compound	space group	case	functional	formation energy [eV per atom]	measured
Cs<sub>2</sub>NiBr<sub>6</sub>	P6<sub>3</sub>mc	ISPIN = 1	r2SCAN+rVV10	-1.15	-
CuBeBSe<sub>3</sub>	C222<sub>1</sub>	-	hybrid DFT (HSE06)	-0.45	-
Fe<sub>2</sub>Mo<sub>4</sub>O<sub>15</sub>	P-6	-	r2SCAN+U	-1.80	-
rocksalt potassium chloride	Fm-3m	-	r2SCAN0	-2.26	formation enthalpy -436.7 kJ/mol (sylvite, 298 K)
VMo2P3	P63/mmc	-	DFT (r2SCAN)	-0.78	-
Sr<sub>2</sub>VSeS<sub>4</sub>	P-1	-	r2SCAN+rVV10	-1.60	-
Sr2CoMoO6	R-3	-	r2SCAN+rVV10	-2.58	Sr2CoMoO6 (I4/m): formation enthalpy -2423 kJ/mol (powder, 298.15 K, drop solution calorimetry)
ordered Cd<sub>0.5</sub>Zn<sub>0.5</sub>Te	P-4m2	-	DFT (r2SCAN)	-0.56	-
LiSrF<sub>3</sub>	R-3c	-	PBE0	-3.63	-
LiFeScS<sub>3</sub>	P6<sub>3</sub>22	-	DFT (r2SCAN)	-1.47	-
Li5CuFe2O8	P2	-	r2SCAN+U	-1.70	-
BaPtIn<sub>2</sub>	Cmcm	-	DFT (r2SCAN)	-0.78	-
BaCoS<sub>2</sub>	Cmcm	-	hybrid DFT (HSE06)	-1.58	-
Na<sub>3</sub>Si<sub>5</sub>B<sub>3</sub>O<sub>16</sub>	P6<sub>3</sub>	-	DFT (r2SCAN)	-2.77	-
Eu5Nb4O16(AsO4)	I41/a	-	DFT (r2SCAN)	-2.98	-
Hf9Os4Si	P63/mmc	-	DFT (r2SCAN)	-0.51	-
Hf<sub>2</sub>Co<sub>7</sub>	Fmmm	-	DFT (r2SCAN)	-0.20	-
Pd<sub>3</sub>Zn<sub>4</sub>	R-3m	-	DFT (r2SCAN)	-0.49	-
NaBiSI2	Cmcm	-	DFT (r2SCAN)	-0.81	-
β-lithium metatitanate	C2/c	-	r2SCANh	-2.90	formation enthalpy -1671 kJ/mol (298.15 K, National Bureau of Standards selected value)
VO (vanadium monoxide)	Pm-3m	-	DFT (PBE)	-1.99	VO (NaCl type, Fm-3m): formation enthalpy -431 kJ/mol, or -2.23 eV/atom
LaY2GaO6	Cmc21	-	r2SCANh	-3.43	-
Li<sub>4</sub>Cd<sub>5</sub>Se<sub>4</sub>S<sub>3</sub>	I-4m2	ISPIN = 1	DFT (r2SCAN)	-1.02	-
TaCoB2	Pnma	no spin	DFT (r2SCAN)	-0.61	-